Simulation summary

When tetragonal Br4 K2 Mn1 (space group I4/mmm) is calculated with DFT (PBEsol) (remark: not the ground state), the magnetic moment is 0.71 Bohr magnetons per atom.
As measured, S (Fddd) has a volume of 25.52 Å³/atom (diffraction). When triclinic S (space group P-1) is calculated with PET-OMat-S+D3(BJ) (machine-learned potential), the volume per atom is 25.7 Å^3/atom.